DFT results

DFT (PBE) gives rhombohedral NaLuO2 [R-3m] a mass per unit volume of 7.064 g cm⁻³, a mean nearest-neighbour (NN) spacing of 2.323 Å, a lattice parameter a of 3.347 Å, a c of 16.71 Å and an avg. NN distance at the O site (6 neighbors) of 2.389 Å. When it is measured, a = 3.322, c = 16.495 Å.

rSCAN predicts that tetragonal Pb2ZrNbO6 [P4/mmm] (optimization started from an orthorhombic Pmmm cell) (remark: doubtful: it includes the strain energy of another functional's geometry) has an enthalpy of formation of -2.4 eV/atom.

DFT (PBEsol) gives monoclinic Li4YSbO6 [C2] a mh* (harmonic average over directions) of 1.681 m_e.

DFT (PBEsol) predicts that tetragonal LAO [I4/mcm] has a lowest optical phonon frequency at Γ (imaginary shown as negative) of -27.41 cm-1 and an average high-frequency dielectric constant of 4.761. In experiments on LaAlO3 (perovskite, R-3c), the electronic permittivity is 4.51 (single crystal, FTIR reflectivity with factorized TO-LO fit).

DFT (PBE) gives Hf3PtS8 [R-3m] a mh* (harmonic average over directions) of 0.695 m_e, an isotropic shear modulus μ (Hill approximation) of 25.34 GPa, a modulus of elasticity (Hill average) of 63.13 GPa, an elastic constant C11 of 88.55 GPa and an elastic constant C12 of 24.99 GPa.

r2SCAN meta-GGA gives hexagonal MoRu [P-6m2] (external pressure of 5 GPa) (remark: without LO-TO splitting) a top zone-centre optical mode of 156 cm-1.

EAM (force field) gives cubic FePtNi2 [Fm-3m] (remark: without LO-TO splitting) a top zone-centre optical mode of 269 cm-1.

DFT (PBEsol) predicts that trigonal ScCuS2 [P3m1] (-2.4% [0001] uniaxial strain, lateral dimensions fixed) has a lowest optical phonon frequency at Γ (imaginary shown as negative) of 114.3 cm-1, an average high-frequency dielectric constant of 11.13 and a polarization-averaged long-wavelength refractive index of 3.336.

PET-OMAD-S+D3(BJ) (machine-learned potential) predicts that tetragonal PbBi2Te4 [I-4m2] has a mean atomic volume of 33 Å^3/atom.

DFT (PBEsol) predicts that LiAgTa2O6 [R3] (-1.5% biaxial strain in the (0001) plane, other dimensions held) has an energy difference ΔE with respect to the unstrained lattice of 5.728 meV atom⁻¹ and a half-trace of the in-plane stress tensor (compression negative) of -5.083 GPa.

DFT (PBEsol) predicts that rhombohedral Y2InGaO6 [R3] (at the lattice parameters of Sc2InGaO6) has a mean nearest-neighbour (NN) spacing of 1.992 Å and an avg. NN distance at the Y site (6 neighbors) of 2.186 Å.

DFT (PBE) gives tetragonal HZO [P4/mmm] (external pressure of 8 GPa) a CBM effective mass of 0.84 m_e.

DFT (PBEsol) predicts that orthorhombic NbTi3Si8 [Pmm2] has a lattice parameter a of 3.520 Å, a b lattice parameter of 3.572 Å, a c of 13.44 Å, a mass per unit volume of 4.534 g cm⁻³, a mean nearest-neighbour (NN) spacing of 2.496 Å and a minimum first-shell coordination distance d_min of Si of 2.397 Å.

MS2 gives rhombohedral GaBAsSb [R3m] a calculated Eg (direct) of 1.053 eV.

DFT (PBEsol) predicts that K2MnS2 [Ibam] (+1.6% uniaxial strain along [100], other dimensions held) has a mh* (harmonic average over directions) of 0.918 m_e, a largest local spin magnetic moment μ_spin of 4.063 μ_B, an energy difference ΔE with respect to the unstrained lattice of 0.372 meV atom⁻¹ and a uniaxial stress (tension positive) of 0.578 GPa. Experiment gives unstrained K2MnS2 (orthorhombic K2MnS2 type, Ibam) an ordered moment of 2.279 μB (single crystal, for Mn, 4 K, single-crystal neutron diffraction).

r2SCAN meta-GGA predicts that a nanosheet of ScSbSTe2 (remark: doubtful) has an electron affinity (EA) of 4.2 eV.

DFT (PBE) predicts that orthorhombic Nb2CN [Imm2] ((010) plane strained biaxially by +3%, remaining dimensions unchanged) has a DOS within ~0.2 eV of EF of 0.564 states/eV per atom, an average Fermi velocity of 3.199 10⁵ m/s, an energy difference ΔE with respect to the unstrained lattice of 40.61 meV atom⁻¹ and a half-trace of the in-plane stress tensor (compression negative) of 18.27 GPa.

r2SCAN meta-GGA predicts that delafossite PtCoO2 (-1.5% uniaxial strain parallel to [11-20]) (remark: doubtful) has an energy difference ΔE with respect to the unstrained lattice of 2.296 meV atom⁻¹.

DFT (PBE) predicts that monoclinic SnGeSi [Cm] has a lattice parameter a of 13.89 Å, a b lattice parameter of 4.204 Å, a c of 5.973 Å, a mass per unit volume of 4.617 g cm⁻³, a mean nearest-neighbour (NN) spacing of 2.499 Å and a β (conventional cell) of 115.1 °.

DFT (PBEsol) predicts that rhombohedral Mg4Zn4S5Se3 [R3m] ((0001) plane strained biaxially by -3%) has a lattice parameter a of 3.834 Å, a c of 79.91 Å, a mass per unit volume of 3.701 g cm⁻³, a mean nearest-neighbour (NN) spacing of 2.371 Å, a minimum first-shell coordination distance d_min of S of 2.302 Å and a maximum first-shell S–neighbour separation r_max of 2.443 Å.

DFT-LDA predicts that orthorhombic PbSi4CGe4 [Imm2] ((001) plane strained biaxially by +3%) has a DOS within ~0.2 eV of EF of 0.117 states/eV per atom, an energy difference ΔE with respect to the unstrained lattice of 13.67 meV atom⁻¹ and a half-trace of the in-plane stress tensor (compression negative) of 3.783 GPa.

DFT (PBEsol) predicts that monoclinic CdHfSi2O7 [C2] has a CBM effective mass of 0.47 m_e.

MACE-MPA-0 (machine-learned potential) gives tetragonal Ge3C [P-4m2] (remark: doubtful: it relaxed to a cell whose proportions differ from the given one's by over 8%) an elastic constant C44 of 45.65 GPa, a ν (Hill average) of 0.370, a Vickers hardness (empirical model) of 5.654 GPa, a polycrystalline longitudinal sound velocity of 5.638 km/s, a transverse elastic wave velocity in the polycrystal of 2.559 km/s and a θD from elastic constants of 336.1 K.

PBE+D3 gives hexagonal indium nitride ((0001) plane strained biaxially by +1%) (remark: without LO-TO splitting) a top zone-centre optical mode of 534 cm-1. In the lab, InN (F-43m) shows a highest zone-centre phonon of 457 cm⁻¹ (film, Raman scattering).